Calculations on TaV2C2 in R-3m with vdW-DF3-opt1 yield a volume per atom of 11 Å³/atom.

Calculations on BeCd4S5 in I-4m2, no. 119 with GGA-PBEsol (remark: doubtful) yield a relative permittivity εr (electronic contribution, averaged over directions) of 6.215 and a directionally averaged long-wavelength refractive index of 2.493.

With r²SCAN, we obtain for W2ZrTiN4 in P3m1, no. 156 a crystal density of 11.22 g/cm³, an average nearest-neighbor distance of 2.132 Å, a lattice constant a of 2.946 Å, a lattice constant c of 11.09 Å and an average W-site bond length (6 nearest neighbors) of 2.162 Å.

With r²SCAN, we obtain for SbTe5 in P2/m, no. 10 (+1% biaxial strain parallel to (001)) a volume per atom of 34 Å³/atom.

With HSE, we obtain for SrSn2S3 in I4/mmm (remark: doubtful) a calculated direct band gap of 0.522 eV.

With MACE-MPA-0 (machine-learned potential), we obtain for Sn4PbSe5 in I4/m (at 2 GPa) a volume per atom of 27 Å³/atom.

With GGA-PBEsol, we obtain for TiRhNiCu in Pmmm, no. 47 an incompressibility of 213 GPa.

With AM05, we obtain for In2SbP in Cm, no. 8 (remark: doubtful: it includes the strain energy of another functional's geometry) a ΔHf of -0.1 eV atom⁻¹.

Calculations on Hg3MgSeTe3 in Pmm2 with r²SCAN yield a lowest Γ-point phonon frequency excluding acoustic modes (imaginary reported as negative) of 14.79 cm⁻¹.

Calculations on CaCuSn in P4/nmm, no. 129 with r2SCAN+rVV10 yield a ΔHf of -0.5 eV atom⁻¹.

With OFR2, we obtain for BaRaSr4S6 in C2/m (remark: doubtful) a me* of 0.45 m_0.

Calculations on Fr2CsH3 in I4/mmm, no. 139 with r²SCAN yield a volume per atom of 34 Å³/atom.

Calculations on Cs2SnS2O8 in R-3m, no. 166 with GGA-PBEsol yield a hole conductivity effective mass (directional harmonic mean) of 2.022 m_0, a G_Hill of 11.96 GPa, a Hill-averaged Young's modulus of 31.57 GPa, a C11 of 56.87 GPa and a C12 of 36.63 GPa.

Calculations on TiGe in Pnma, no. 62 with HSE yield a calculated VBM–CBM gap of 0.0 eV.

With B3PW91, we obtain for CuAgZnSiTe4 in I-4, no. 82 a volume per atom of 29 Å³/atom.

Calculations on Co7Al in Fm-3m, no. 225 (under uniaxial strain of -0.75% in the [001] direction) with r²SCAN (remark: without LO-TO splitting) yield a maximum zone-center phonon frequency (no LO-TO splitting) of 380 cm⁻¹.

With HSE, we obtain for NaIrS2 in P-3m1 a calculated VBM–CBM gap of 2.2 eV.

Calculations on ScAg2Al3 in P6/mmm, no. 191 with PET-OMat-S (machine-learned potential) yield a C44 of 48.52 GPa, a ν_VRH of 0.266, a polycrystalline longitudinal sound velocity of 5.482 km/s, a polycrystalline shear wave velocity of 3.096 km/s and a Debye temperature ΘD from the average sound velocity of 389.2 K.

Calculations on Na2LiMoF6 in Fm-3m with LDA yield a magnetic moment of 0.3 μB per atom.

Calculations on CaAuZn3 in I4mm, no. 107 with PET-OMat-S (machine-learned potential) yield a volume per atom of 20 Å³/atom.

With GGA-PBEsol, we obtain for RbCuC2 in P4/mmm a volume per atom of 24 Å³/atom. Experimentally, RbCuC2 (P4/mmm) has a volume of 24.47 Å³/atom (diffraction).

With r²SCAN, we obtain for La3Y3Zn3AlGa2 in Imm2, no. 44 a crystal density of 5.798 g/cm³, an average nearest-neighbor distance of 3.162 Å, a lattice constant a of 5.205 Å, a b of 15.63 Å, a lattice constant c of 7.363 Å and an average nearest-neighbor distance around Al (CN = 8) of 3.207 Å.

Calculations on La8Se3S9 in Pm, no. 6 with MACE-MPA-0+D3(BJ) (machine-learned potential) yield a polycrystalline shear wave velocity of 2.525 km/s and a Debye temperature ΘD from the average sound velocity of 287.1 K.

With rVV10, we obtain for AlSiS in R-3m, no. 166 a ΔHf of -0.7 eV atom⁻¹.

With LDA, we obtain for Ru2PtAl3 in Cmmm, no. 65 (remark: doubtful: it includes the strain energy of another functional's geometry) a ΔHf of -0.9 eV atom⁻¹.

Calculations on nickel germanate (Ni2GeO4) in Fd-3m, no. 227 with PBEsol+DMFT yield a calculated VBM–CBM gap of 4.1 eV.

With HSEsol+SOC, we obtain for monoclinic Cu2SiS3 in Cc, no. 9 a volume per atom of 17 Å³/atom.

With r2SCAN+rVV10, we obtain for LaCuAgGe2 in I-4m2, no. 119 an electronic DOS in a window of about ±0.2 eV centered on the Fermi energy of 0.253 states/eV per atom.

Calculations on WSi in P4/nmm, no. 129 ([100] axis strained by +2%, remaining dimensions unchanged) with PET-OMAD-S (machine-learned potential) yield a strain energy of 5.486 meV atom⁻¹ and a uniaxial stress (tension positive) of 6.260 GPa.

Calculations on CsAlH2 in Cmcm, no. 63 with GGA-PBEsol yield an incompressibility of 17 GPa.

With r²SCAN, we obtain for La2FeMo3C4 in C222, no. 21 a crystal density of 7.546 g/cm³, an average nearest-neighbor distance of 2.234 Å, a lattice constant a of 5.113 Å, a b of 11.26 Å, a lattice constant c of 5.119 Å and an average nearest-neighbor distance around Fe (CN = 4) of 1.985 Å.

Calculations on cotunnite hafnium oxide in Pnma, no. 62 (+1.2% biaxial strain parallel to (001)) with r²SCAN yield a lowest Γ-point phonon frequency excluding acoustic modes (imaginary reported as negative) of 82.19 cm⁻¹, a relative permittivity εr (electronic contribution, averaged over directions) of 5.325 and a directionally averaged long-wavelength refractive index of 2.308. Experiment gives unstrained HfO2 (phase not stated) an electronic permittivity of 4 (from refractive index squared) and a refractive index of 2.08 (at 480 nm).